r2SCAN gives α-BaZrP2O8 in C2/m a volumetric mass density of 3.852 g/cm^3, an average nearest-neighbor distance of 1.681 Å, an a of 8.565 Å, a length of lattice vector b of 5.334 Å, a unit-cell parameter c of 7.912 Å and a conventional unit-cell parameter β of 93.40 °. In experiments on BaZrP2O8 (C2/m), a = 8.563, b = 5.308, c = 7.896 Å (298 K, powder X-ray diffraction, on the paper's own axes).

rVV10 gives Pt3S2Se4 in #164 a density of states within about 0.2 eV of the Fermi energy of 0.222 states/eV per atom, a modulus of rigidity (Hill average) of 31.62 GPa, a VRH-averaged elastic modulus E of 78.81 GPa, an elastic stiffness coefficient c11 of 167.6 GPa, an elastic stiffness coefficient c12 of 54.47 GPa and an elastic stiffness coefficient c13 of 33.36 GPa.

MEAM (force field) predicts that FeSi-type PdAl ((001) biaxial strain, ε_∥ = +2%, ε_⊥ = 0) (remark: without LO-TO splitting) has a highest Γ-point phonon frequency of 293 1/cm.

r²SCAN+D3(BJ) predicts that ZnN6 in P21/c (+1.5% uniaxial strain along [010]) (remark: without LO-TO splitting) has a highest Γ-point phonon frequency of 2280 1/cm.

r2SCAN gives Ti2SnGeO8 in #65 (at the lattice parameters of Hf2SnGeO8) an average nearest-neighbor distance of 1.982 Å and a Ti-site bond length averaged over the 6 nearest neighbours of 2.023 Å.

PBEsol gives LaAg2InO4 in P-3m1 (remark: doubtful) a harmonic average of the effective mass of holes over crystal directions of 2.974 m_0.

PBEsol gives LaTaC2 in #166 an elastic stiffness coefficient c13 of 125.9 GPa, an elastic stiffness coefficient c33 of 421.0 GPa, an elastic stiffness coefficient c44 of 127.4 GPa, an orientationally averaged unscreened plasma frequency of 2.928 eV, an in-plane Drude plasma frequency of 2.816 eV and an intraband plasma frequency ω_p (E ∥ c) of 3.142 eV.

HSE06+D3(BJ) predicts that ZrSn3S4Se4 in #156 has an average electron effective mass of 0.45 m_0.